Calculated properties

| Formula | Symmetry | System | expt. | Functional | Remark | Result |
|---|---|---|---|---|---|---|
| Co4Al2InGe | Pmmm | - | - | HSEsol | - | density of states within about 0.4 eV of the Fermi level 0.300 states/eV per atom; spin polarisation near the Fermi level -7.85 %; largest spin moment on one atom 1.239 μB |
| NaAlS2 | R3m | - | - | DFT (PBEsol) | - | formation energy -1.21 eV per atom |
| FeCsF$_6$ | R$\bar{3}$m | - | - | B3LYP | - | bulk modulus 11 GPa |
| SnZnCs$_2$Te$_4$ | I$\bar{4}$2m | - | - | vdW-DF-C09 | - | formation energy -0.72 eV per atom |
| GaAl$_3$Ba$_2$Se$_8$ | Pm | - | - | DFT (r2SCAN) | - | mean distance from Ga to its 4 nearest neighbours 2.422 Å; mean distance from Al to its 4 nearest neighbours 2.403 Å |
| PtErP | F$\bar{4}$3m | - | - | hybrid DFT (HSE06) | - | magnetic moment 1.00 μB per atom |
| BaLa2ZnTe5 | I4/mcm | - | - | DFT (r2SCAN) | - | hole mass (harmonic mean over directions) 0.448 m_e |
| Ag2Sc2SSe3 | C2 | - | - | PET-OMat-S (machine-learned potential) | - | elastic Debye temperature 151.5 K |
| ScLuS$_2$BrCl | Pmm2 | - | - | SCAN+rVV10 | - | volume 25.3 Å³ per atom |
| Cs2PtF4Cl2 | I4/mmm | -2% uniaxial strain along [001] | - | MN12-SX | - | calculated band gap 3.78 eV |
| Al$_3$NAs$_2$ | I$\bar{4}$m2 | at a pressure of 8 GPa | - | DFT (r2SCAN) | - | lowest optical phonon at the zone centre (negative if imaginary) 82.72 cm⁻¹; mean lattice thermal conductivity at 300 K 25.23 W/(m K); lattice thermal conductivity across the c axis at 300 K 30.92 W/(m K); mean lattice thermal conductivity at 300 K with a single isotope of each element 25.23 W/(m K) |
| BCl$_3$ (boron(III) chloride) | P6$_3$/m | at a pressure of 1 GPa | BCl3 (P63/m) at ambient pressure: volume 26.21 Å³/atom (diffraction) | PBEsol+D3 | - | volume 21.8 Å³ per atom |
| NbZr | Imma | - | - | MACE-MPA-0 (machine-learned potential) | doubtful: it relaxed to a cell whose proportions differ from the given one's by over 8% | volume 20.4 Å³ per atom |
| Sn2SSeTe2 | P3m1 | +2% biaxial strain in the (0001) plane, other dimensions held | - | LDA (VWN) | - | density of states within about 0.2 eV of the Fermi level 0.344 states/eV per atom |
| In$_2$Co$_2$Sr | I4/mmm | - | - | hybrid DFT (HSE06) | without LO-TO splitting | highest zone-center phonon 246 cm⁻¹ |
| ordered In$_{0.5}$Al$_{0.5}$Zr$_3$ | P4/mmm | - | - | hybrid DFT (HSE06) | - | elastic constant C33 156.0 GPa; elastic constant C44 76.51 GPa; Poisson's ratio (Hill average) 0.253; longitudinal speed of sound in a polycrystal 5.229 km/s; transverse speed of sound in a polycrystal 3.005 km/s; elastic Debye temperature 357.3 K |
| Al$_2$B$_3$N$_5$ | I$\bar{4}$m2 | (100) biaxial strain, ε = -1% | - | AK13 | - | calculated band gap 3.51 eV |
| Zr$_2$Ru$_3$Si | P$\bar{3}$m1 | - | - | hybrid DFT (HSE06) | - | calculated band gap 0.59 eV |
| bismuthinite (bismuth sulphide) | Pnma | - | band gap 1.3 eV (orthorhombic) | LDA (VWN) | doubtful: the k-points may have missed a band edge, or a crossing of bands | calculated band gap 1.30 eV |
| AlKSiO$_4$ | I$\bar{4}$ | +3.6% biaxial (110) strain at constant perpendicular cell length | - | DFT (PBEsol) | - | calculated smallest direct gap 4.330 eV |
| Ag2BiAsO6 | C2 | +1.2% uniaxial strain along [100] | - | DFT (r2SCAN) | - | lattice constant a 5.444 Å; lattice constant b 9.100 Å; lattice constant c 6.195 Å; density 7.189 g/cm³; mean distance to the nearest neighbour 1.974 Å; shortest distance from Bi to its first shell of neighbours 2.112 Å |
| Ca2CdSbBi | Cmc21 | - | - | PET-OMAD-S+D3(BJ) (machine-learned potential) | - | formation energy -0.79 eV per atom |
| In$_2$TlKF$_4$ | Pm | - | - | DFT (PBEsol) | - | formation energy -1.92 eV per atom |
| CuLi$_4$AsBrCl | Imm2 | - | - | evGW@r2SCAN | - | calculated band gap 2.67 eV |